compound, space group, system, method, remark, result, measured
Ge3Si5C5Sn3, P3m1, -, rev-vdW-DF2, -, length of lattice vector a 3.373 Å; c 26.67 Å; density 4.895 g/cm^3; average nearest-neighbour interatomic distance 2.085 Å; shortest C–neighbor distance in the first coordination shell 1.854 Å; first-shell C bond distance (max.) 2.214 Å, -
AgCuS, P4/nmm, +1.2% biaxial strain in the (100) plane, PBEsol, -, elastic strain energy 1.513 meV/atom; avg. in-plane stress (+ = tension) 1.364 GPa, -
BAlN2, P-4m2, -, PBE+D3(BJ), doubtful, directionally averaged hole effective mass (harmonic mean) 0.726 m_0, -
tetragonal NbTiO4, P4/mmm, +1.6% uniaxial strain along [001], WC, -, net magnetization 0.16 μB/atom, -
cubic ordered Mo0.625W0.375, Im-3m, -, PET-OMat-S (machine-learned potential), -, volume per atom 15.9 Å3/atom, -
orthorhombic BiSbO4, Cmmm, at 4 GPa, PBE, -, volume per atom 14.4 Å3/atom, "BiSbO4 (C2/c) at ambient pressure: volume 12.86 Å³/atom (293 K, diffraction)"
stannite Cu2CdSiTe4, -, -, r²SCAN, -, ΔE_f -0.24 eV atom⁻¹, -
C40 TaSi2, P6422, -, r²SCAN, -, length of lattice vector a 4.780 Å; c 6.555 Å; density 9.109 g/cm^3; average nearest-neighbour interatomic distance 2.566 Å; minimum distance from Ta to any other atom 2.603 Å, "a = 4.773, c = 6.552 Å (CrSi2 type), density 9140 kg/m³ (C40)"